formula; symmetry; functional; cell volume per atom [Å³ per atom]; measured
Rh₂Sm₃Ge₃; Cmcm; r²SCAN; 21; -
cesium hexafluorobismuthate (CsBiF₆); R-3; r²SCAN; 19; volume = 18.78 Å³/atom (diffraction)
Pb₂TeO₅; C2/c; r2SCAN+rVV10; 15; volume = 14.66 Å³/atom (diffraction)
IrLa₄Te₃; Cmmm; r2SCAN+rVV10; 33; -
Zr5Sn3H; P63/mcm; r²SCAN; 20; -
ordered Hf₀.₂₅Zr₀.₇₅; P6₃/mmc; r2SCAN+rVV10; 23; -
CuInSiTe4; I-4; r²SCAN; 32; -
Hg2Mo2O7; P-1; r²SCAN; 15; -
ZnGaAsS; Pmn21; r²SCAN; 21; -
BaIrGa3; I4mm; r2SCAN+rVV10; 21; -
V₇Ta₃Si₆; Cm; r²SCAN; 14; -
rock-salt titanium carbide; Fm-3m; r2SCAN+rVV10; 10; volume = 10.13 Å³/atom (diffraction)